Calculated properties

With r2SCAN+rVV10, we obtain for HfNCl (hafnium chloronitride) in P3m1, trigonal a volume of 18.2 Å³/atom.
As measured, EuAg (Pnma) has a volume of 29.95 Å³/atom (diffraction). Calculations on EuAg in Pnma, orthorhombic with PBE yield a volume of 29.3 Å³/atom.
In the lab, Mn3NiN (Pm-3m) shows a volume of 11.74 Å³/atom (diffraction). Calculations on Mn3NiN (manganese nickel nitride) in P4/nmm, tetragonal with r2SCAN+rVV10 yield a volume of 11.5 Å³/atom.
With r2SCAN, we obtain for Cu10Te4S13 in I-42m a volume of 20.1 Å³/atom.